Computed values

Formula; Space group; System; Theory; Result; experiment
AlAuV2; I4/mmm; keeping the Ta2AuAl lattice; DFT-r2SCAN; "average nearest-neighbor distance 2.767 angstrom; average distance from the V site to its 12 nearest neighbors 2.881 angstrom"; -
Br8CdCu4Hg; Amm2; -; ωB97X; "calculated minimum vertical band gap 6.293 eV; median ħω of optical transitions 13.64 eV"; -
hexagonal mercuric oxide; -; -; rev-vdW-DF2; hole effective mass (harmonic mean over directions) 1.655 m_e; -
beta-cristobalite silica; I-42d; shear strain of +2.25% between the [100] and [001] directions; DFT-r2SCAN; calculated minimum vertical band gap 6.515 eV; unstrained SiO2 (P42/mnm): optical gap 8.75 eV (single crystal, 290 K, optical absorption threshold)